First-principles data

| Compound | Space group | Case | Theory | Computed band gap [eV] | measured |
|---|---|---|---|---|---|
| MnCaBaO4 | No. 107 | +1% uniaxial strain along [001] | r²SCAN-L | 0.8 | - |
| SrPb2Br6 | R-3m | - | HSE06 | 3.3 | - |
| InAl5As5Sb | Cm | on the lattice of InAl5P5Sb | GW (G₀W₀@HSE06) | 1.6 | - |
| Fe4AlSi3 | P4/mmm | -2.4% biaxial strain in the (100) plane, other dimensions held | r2SCAN | 0.0 | - |
| C4H7I2NSe2 | Cc | - | DD-r²SCANH+SOC | 3.7 | - |
| CrAlCa2F10 | No. 2 | - | SCAN0 | 7.3 | - |
| Ni2YB2 | No. 70 | +1% uniaxial strain along [001] | HSE06 | 0.0 | - |
| Zn2FeMn | No. 139 | at 3 GPa | r²SCAN+rVV10 | 0.0 | - |
| PtSnZrS6 | No. 163 | - | SCAN+rVV10 | 1.5 | - |
| Hg2BeSTe2 | I-4m2 | - | optPBE-vdW | 0.0 | - |
| Hg3Pb3S2Te4 | No. 156 | on the lattice of Cd3Hg3S2Te4 | PBEsol | 0.0 | - |
| Ag3PS4 | No. 121 | - | HSE12s | 2.3 | Ag3PS4 (Pmn21): optical gap 2.43 eV (at room temperature, by diffuse reflectance) |
| TaW2S2Se4 | P3m1 | at 1 GPa | HSE06+D3(BJ) | 0.0 | - |
| C3Si2 | No. 74 | - | HSEsol | 0.0 | - |
| RbNa2MnO4 | I-4 | - | HSE06 | 3.4 | - |
| C14H14N4O6 | P-1 | +1.5% uniaxial strain along [100] | HISS | 4.3 | - |